Simulation summary

compound; symmetry; method; calculated band gap [eV]; expt.
Re2NiIr; Cmcm; r2SCAN; 0.00; -
fluorite-type barium fluoride; -; DD-r²SCANH with spin-orbit coupling; 11.72; band gap = 10.6 eV
YCo2C2; P63/mmc; r2SCAN; 0.00; -
Li2CaSn; P63/mmc; PBE; 0.00; -
gadolinium dicarbide; P4_2/mnm; PBE; 0.00; -
KNaC2; Pnma; DD-r²SCANH; 7.49; -
RbMnO2; I-42d; r²SCAN+rVV10; 0.17; -
indium(I) chloride; Fm-3m; HSE06; 2.01; -
LiTl2ScCl6; Fm-3m; HSE06; 5.09; -
P2S2Br4; P1; r²SCAN+D4; 2.81; -
bromine monochloride; Cmcm; HSE06; 2.90; -
silver selenide; P42_12; r2SCAN; 0.36; Ag2Se (P212121): band gap = 0.2 eV (polycrystal)
aluminum phosphide; Aem2; HSE06; 2.79; AlP (F-43m): band gap = 2.5 eV (4 K, excitonic edge of the indirect gap)
KBi3O4F2; Cm; G0W0 with spin-orbit coupling; 3.57; -
LaMnNiP2; P4/nmm; r²SCAN+rVV10; 0.00; -
BaAg2SiS4; I-42m; HSE06; 2.04; band gap = 2.2 eV (tetragonal)